Computed values

Rh3Pd3Zn3InGa2 (space group Cmm2, No. 35)
functional: HSEsol
mean density of states in a window of roughly ±0.4 eV centred on EF: 0.247 states/eV per atom

TaNbPd (space group P4/nmm, No. 129)
functional: HSE12
mean density of states in a window of roughly ±0.2 eV centred on EF: 0.547 states/eV per atom

ordered Al0.75Ga0.25P0.5As0.5 (space group Amm2, No. 38), -0.8% uniaxial strain along [100]
functional: r2SCAN
remark: without LO-TO splitting
highest Γ-point phonon frequency: 422 cm^-1

B6P5N (space group P-62m, No. 189)
functional: r²SCAN+rVV10
ρ_calc: 2.015 g/cm³
mean distance to the closest neighbouring atom: 1.719 angstrom
lattice constant a: 5.361 angstrom
lattice parameter c: 7.739 angstrom
N–neighbour distance averaged over the 3 closest atoms: 1.503 angstrom
P–neighbour distance averaged over the 3 closest atoms: 1.850 angstrom

NbRuIrMo (space group Pmmm, No. 47), on the lattice of NbRuIrCo
functional: PBEsol
mean density of states in a window of roughly ±0.2 eV centred on EF: 0.906 states/eV per atom
mean magnitude of the group velocity on the Fermi surface: 6.006 10⁵ m/s
ħω_p (directional average): 8.938 eV
product of resistivity and electron mean free path, averaged over directions: 4.377 10⁻¹⁶ Ω m²

Ag2Cu2TiTe4 (space group I-42m), +0.75% biaxial strain in the (001) plane
functional: HSE06
lowest zone-centre optic mode frequency (negative when imaginary): 43.99 cm^-1

K2CaSnGeS4 (space group Cm)
functional: SevenNet-0+D3(BJ) (machine-learned potential)
enthalpy of formation: -1.19 eV per atom

CrMn2Ga (space group Fm-3m)
functional: PET-OMat-S (machine-learned potential)
V/N: 11.9 Å3/atom

Ba2CuAgGe6 (space group Amm2)
functional: MS2
remark: doubtful: it includes the strain energy of another functional's geometry
enthalpy of formation: -0.39 eV per atom

Cu (space group Fm-3m), +3.6% shear strain between [001] and [110]
functional: WC
mean density of states in a window of roughly ±0.2 eV centred on EF: 0.300 states/eV per atom
mean magnitude of the group velocity on the Fermi surface: 10.86 10⁵ m/s
ħω_p (directional average): 9.085 eV
product of resistivity and electron mean free path, averaged over directions: 6.522 10⁻¹⁶ Ω m²
lab value: unstrained Cu (Fm-3m): plasma energy 8.9 eV

alpha-GeTe, +0.5% uniaxial strain along [1-100]
functional: LDA
remark: without LO-TO splitting
highest Γ-point phonon frequency: 134 cm^-1
lab value: unstrained GeTe (rhombohedral, R3m): highest zone-centre phonon 122 cm⁻¹ (A1 mode, Raman)

Ta2W2Ru (space group Fmmm, No. 69)
functional: MACE-MPA-0 (machine-learned potential)
V/N: 16.4 Å3/atom

Cu4Si2Te5S (space group Cm)
functional: HSE06
enthalpy of formation: -0.20 eV per atom

LiO (space group Immm, No. 71)
functional: MACE-MPA-0 (machine-learned potential)
V/N: 9.2 Å3/atom
lab value: LiO (P63/mmc): volume 8.37 Å³/atom (diffraction)

HfPt2Te6 (space group R-3, No. 148)
functional: r²SCAN+D3(BJ)
lowest zone-centre optic mode frequency (negative when imaginary): -58.64 cm^-1

HfIn2Sn (space group I-4m2, No. 119)
functional: PBEsol
remark: without LO-TO splitting
highest Γ-point phonon frequency: 150 cm^-1